DFT results

Zr<sub>3</sub>GeO<sub>8</sub> (Immm) (+1% [010] uniaxial strain) was studied in revPBE, where its theoretical band gap E<sub>g</sub> equals 2.03 eV. Within GW (G0W0@PBE), rock-salt NaBr (Fm-3m) (P = 4.5 GPa) is found to have a theoretical band gap E<sub>g</sub> of 7.06 eV. Measurements on NaBr (Fm-3m) at ambient pressure find a band gap of 7.1 eV. Within MS2, a sheet of Bi<sub>5</sub>SbSeTe<sub>8</sub> (biaxial strain ε<sub>∥</sub> = +1%) is found to have a theoretical band gap E<sub>g</sub> of 0.73 eV. Within LDA (VWN), YGaAlN<sub>3</sub> (Imm2) is found to have a theoretical band gap E<sub>g</sub> of 1.35 eV. Within HSEsol, In<sub>3</sub>Ga<sub>2</sub>AlP<sub>6</sub> (C2) (in the In<sub>3</sub>Ga<sub>2</sub>AlAs<sub>6</sub> lattice) is found to have a theoretical band gap E<sub>g</sub> of 1.25 eV. ordered Hf<sub>0.75</sub>Zr<sub>0.25</sub>O<sub>2</sub> (P-42m) (+0.5% biaxial strain parallel to (001)) was studied in DFT-PBE, where its theoretical band gap E<sub>g</sub> equals 4.33 eV. Al2PAs (R3m) (-1.2% biaxial strain in the (11-20) plane) was studied in DFT (r2SCAN), where its theoretical band gap E<sub>g</sub> equals 1.61 eV. SnSi<sub>2</sub>O<sub>6</sub> (C222) was studied in DFT-PBEsol, where its theoretical band gap E<sub>g</sub> equals 3.30 eV. Na<sub>2</sub>In<sub>2</sub>GeS<sub>6</sub> (Cc) (+1.6% [001] uniaxial strain) was studied in HSE06@PBE, where its theoretical band gap E<sub>g</sub> equals 3.35 eV. Experimentally, unstrained Na2In2GeS6 (Cc) has a band gap of 3.17 eV (powder, 298 K, UV-vis diffuse reflectance). nickeline (NiAs) (P = 5 GPa) was studied in AM05, where its theoretical band gap E<sub>g</sub> equals 0.00 eV. As measured, NiAs (niccolite, P63/mmc) at ambient pressure has a band gap of 0 eV (metallic, no gap). ZrWO<sub>5</sub> (I4mm) (P = 7.5 GPa) was studied in DFT-PBE, where its theoretical band gap E<sub>g</sub> equals 1.49 eV. Within hybrid DFT (HSE06), a sheet of NbRhS<sub>4</sub> is found to have a theoretical band gap E<sub>g</sub> of 0.90 eV.